DFT results

| compound | space group | system | theory | remark | result | experiment |
|---|---|---|---|---|---|---|
| Ni<sub>2</sub>Al<sub>5</sub> | R-3m, rhombohedral | - | LDA | - | density of states N(E) averaged over approximately E<sub>F</sub> ± 0.2 eV 0.380 states/eV per atom | - |
| Ta2VC3 | P-3m1 | -1.6% uniaxial strain along [0001] | PBE | - | density of states N(E) averaged over approximately E<sub>F</sub> ± 0.2 eV 0.410 states/eV per atom; strain energy E<sub>s</sub> 3.728 meV/atom; axial stress under uniaxial loading (tensile positive) -7.000 GPa | - |
| Hf<sub>3</sub>ZrCN<sub>3</sub> | Pmm2, orthorhombic | - | PBEsol | - | density of states N(E) averaged over approximately E<sub>F</sub> ± 0.2 eV 0.288 states/eV per atom | - |
| B2 CoTi | Pm-3m | - | PBE | doubtful | density of states N(E) averaged over approximately E<sub>F</sub> ± 0.2 eV 0.956 states/eV per atom; spin polarisation in the vicinity of the Fermi level 35.73 %; Voigt–Reuss–Hill shear modulus 66.58 GPa; VRH-averaged elastic modulus E 176.0 GPa; stiffness matrix element C11 252.4 GPa; stiffness matrix element C12 120.5 GPa | shear modulus 54 GPa, Young's modulus 143 GPa, C11 203 GPa (rectangular parallelepiped resonance), C12 129 GPa (rectangular parallelepiped resonance) |
| YVO<sub>3</sub> | Imma, orthorhombic | uniaxially strained by -1% along [010] | PBEsol | - | density of states N(E) averaged over approximately E<sub>F</sub> ± 0.2 eV 0.540 states/eV per atom; spin polarisation in the vicinity of the Fermi level 98.01 %; largest on-site spin moment 1.758 Bohr magnetons; strain energy E<sub>s</sub> 0.856 meV/atom; axial stress under uniaxial loading (tensile positive) -2.152 GPa | YVO3 (Pnma): ordered moment 1.72 μB (for V, at 10 K, by neutron diffraction, on a single crystal) |
| titanium diselenide | P6<sub>3</sub>/mmc, hexagonal | at 2 GPa | LDA | doubtful | density of states N(E) averaged over approximately E<sub>F</sub> ± 0.2 eV 0.358 states/eV per atom | - |
| ordered Sn<sub>0.5</sub>Ge<sub>0.5</sub> | I-4m2, tetragonal | at 2 GPa | r2SCAN | - | density of states N(E) averaged over approximately E<sub>F</sub> ± 0.2 eV 0.391 states/eV per atom; ⟨v<sub>F</sub>⟩ 13.13 10⁵ m/s | - |
| ordered Ta<sub>0.5</sub>Nb<sub>0.5</sub>C | P-6m2, hexagonal | - | PBEsol | - | density of states N(E) averaged over approximately E<sub>F</sub> ± 0.2 eV 0.810 states/eV per atom; ⟨v<sub>F</sub>⟩ 3.403 10⁵ m/s | - |